rhombohedral NaLiNb2O6 in R3 / HSE06@PBE / theoretical VBM–CBM gap: 5.13 eV
orthorhombic Ba2Sn in Pnma / HSE03 / theoretical VBM–CBM gap: 0.23 eV
CdZn2S2Se in Imm2 / revPBE / theoretical VBM–CBM gap: 1.45 eV
tetragonal SnGeTe2(110) surface in P4/mmm, t_film = 9.2 Å / DFT-HSE06 (remark: doubtful: the step to a band edge, which was taken from another method's bands, may not hold here) / theoretical VBM–CBM gap: 0.30 eV
monoclinic Li2TaNbN4(010) surface in C2/m, t_film = 7.6 Å / PBE0@PBE / theoretical VBM–CBM gap: 2.44 eV
MgO(001) surface, t_film = 8.4 Å / DFT-r2SCAN / theoretical VBM–CBM gap: 4.25 eV; vs measured: bulk MgO (rocksalt, Fm-3m): band gap = 7.77 eV (300 K)
low cristobalite (SiO2), (100) face, t_film = 10.1 Å / r²SCAN+D4 / theoretical VBM–CBM gap: 2.84 eV; vs measured: bulk SiO2 (quartz, P3121): band gap = 9.0 eV (approximate)
rhombohedral WS2, sheet, 2-layer / HSE06@PBE / theoretical VBM–CBM gap: 1.95 eV; vs measured: WS2 (R3m): optical gap = 2.0 eV (nanostructure, 1 layer, 295 K, photoluminescence)